| formula | symmetry | system | theory | CBM depth below vacuum [eV] | experimental value |
|---|---|---|---|---|---|
| CdZnTe2 | P3m1 | (11-20) surface, 8.8 Å film | HSE06 | 3.19 | - |
| TiSiO4 (titanium orthosilicate) | I41md | (110)-oriented surface, 6.6 Å thick layer | revPBE | 5.36 | - |
| Y2ScAlO6 | - | slab cut parallel to the (11-20) plane, approximately 8 Å thick | optB88-vdW | 2.80 | - |
| orthorhombic germanium selenide | - | isolated sheet, layer count 4 | r2SCAN | 3.68 | GeSe (Pnma): electron affinity = 4.27 eV (ionisation energy less the band gap) |